When trigonal zirconium tantalum carbide (ZrTa₇C₄) (P3m1) is calculated with PBEsol, the volume is 13.9 Å³/atom. When CdAl4Sb4S (R3m) is calculated with HSE06, the computed smallest direct gap is 1.345 eV. Experimentally, MnPt3 (Pm-3m) has a saturation moment per atom of 1.01 μB. We ran TM on hexagonal intermetallic MnPt₃ (P6₃/mmc) and found that its magnetic moment is 1.10 μB/atom. When Sn substituting for Si (4-fold site) in CoPdGe2Si2 (R3m) (1 in 8) is calculated with SG4, the density of states within about 0.4 eV of the Fermi level is 0.340 states/eV per atom. We ran PBEsol on monoclinic iron cobalt antimonide (Fe₂Co₃Sb₄) (Cm) and found that its density is 8.558 g/cm³, its mean distance to the nearest neighbour is 2.487 Å, its lattice constant a is 13.19 Å, its lattice constant b is 3.440 Å, its lattice constant c is 9.304 Å and its β of the conventional cell is 134.5 °. We ran SG4 on the (010) surface of CsPbAs (R3m) (10.9 Å film) and found that its computed band gap is 0.63 eV. We ran HSE06 on the (100) surface of tetragonal indium gallium aluminum phosphide (InGaAl₂P₄) (I4̄2m) (8.4 Å thin film) and found that its computed band gap is 1.72 eV. When substitutional Nb on the Pb site (site 1 of 2) in orthorhombic lead oxide (Pb₃O₄) (Pbam) (1 of 12 replaced) is calculated with PBEsol (remark: doubtful), the net spin moment of the cell is 0.500 μB and the largest spin moment on one atom is 0.102 μB. When hexagonal intermetallic Fe₃Pt (0001) (P6₃/mmc) (10.6 Å thin film) is calculated with HSE06, the computed band gap is 0.00 eV. When substitutional Ti on the Ga site (site 2 of 3) in monoclinic indium gallium antimonide (InGa₅Sb₆) (P2) (1 of 10 replaced) is calculated with LDA (remark: doubtful: the moment doesn't fit the electron count, so bands are partly filled on this k-mesh), the net spin moment of the cell is 0.889 μB and the largest spin moment on one atom is 0.956 μB. When substitutional P on the N site (site 2 of 4) in monoclinic AlAs₂Ga₅N₄ (Cm) (1 of 12 replaced) is calculated with SOGGA11, the substitution energy is -0.85 eV. When As substituting for Se (site 4 of 7) in Mo3VSe7Te (P3m1) (1 in 21) is calculated with r²SCAN+D3(BJ), the lattice constant a is 3.345 Å, the lattice constant c is 25.72 Å, the mean distance from the doped site to its 3 nearest neighbours is 2.478 Å and the change in volume per atom is -0.987 %. When neutral W on the Ge site in monoclinic Ge₂MoSi₆W₃ (C2/m) (36-atom host supercell, chemical potentials taken from the elemental phases) is calculated with OFR2 (remark: doubtful: it includes the strain energy of another functional's geometry), the formation energy is 2.68 eV. When rhombohedral intermetallic Pd₂Ni₂Zn₃ (101̄1) (R3̄m) (10.5 Å thin film) is calculated with TM (remark: doubtful: it includes the strain energy of another functional's geometry), the surface energy is 2.00 J/m2. When the (100) surface of Ag8As (I4/mmm) (8.7 Å film) is calculated with MACE-MPA-0 (machine-learned potential), the surface energy is 0.80 J/m2. We ran HSE12 on a neutral vacancy on the P sublattice (site 5 of 5) in monoclinic AlAs₂Ga₆P₅ (Cm) (42-atom host supercell) and found that its computed widest gap near the Fermi level is 0.794 eV, its computed gap between filled and empty levels is 0.628 eV, its net spin moment of the cell is 1 μB and its largest spin moment on one atom is 0.175 μB.